Ti2MoSn in P42/mmc was studied in r2SCAN, where its formation energy equals -0.22 eV/atom.

Within r2SCAN, Cd₆TeSe₅ in P1 is found to have a formation energy of -0.63 eV/atom.

Cs₃RhO₄ in I4/mmm was studied in AM05 (remark: doubtful: it includes the strain energy of another functional's geometry), where its formation energy equals -1.20 eV/atom.

Within HSE06, VZnCd₂In₃ in C2/m is found to have a formation energy of 0.14 eV/atom.

InBiS₂ in C2/m was studied in PBEsol, where its formation energy equals -0.45 eV/atom.

Within PET-MAD-S 1.6 (machine-learned potential), CsTcCl₆ in R-3m is found to have a formation energy of -1.16 eV/atom.

PtZrVTe₆ in Cm was studied in rVV10, where its formation energy equals -0.42 eV/atom.

Ta₅Al₃ in I4/mcm was studied in r2SCAN, where its formation energy equals -0.27 eV/atom.

Within r2SCAN+D3(BJ), C₄H₁₂Cl₆O₄Ta₂ in P-1 is found to have a formation energy of -0.98 eV/atom.

PuFe₂ in P6₃/mmc was studied in r2SCAN (remark: doubtful: the cells may be in different spin or electronic states, so their differences needn't come from the stated change), where its formation energy equals 0.88 eV/atom. In experiments on PuFe2 (ζ), the formation enthalpy is -27.3 kJ/mol.

Within RPA@r2SCAN, Mn₂C in P6₃/mmc is found to have a formation energy of -0.03 eV/atom.

VCrGaC in P3m1 (P3m1 atomic arrangement with 17% mixed pairs) was studied in MACE-MPA-0 (machine-learned potential), where its formation energy equals -0.36 eV/atom.

Within MACE-MPA-0 (machine-learned potential), AuIn in P21/m is found to have a formation energy of -0.22 eV/atom. As measured, AuIn (phase not stated) has a formation enthalpy of -10.8 kcal/mol, or -0.234 eV/atom (298.15 K).

Within PBEsol, L12 PtCu₃ is found to have a formation energy of -0.13 eV/atom. As measured, it has a formation enthalpy of -43.2 kJ/mol.

Sc₆AlGaO in P4/nmm was studied in LDA (remark: doubtful: it includes the strain energy of another functional's geometry), where its formation energy equals -1.07 eV/atom.

Mg6STe5 in P3m1 was studied in r2SCAN, where its formation energy equals -1.12 eV/atom.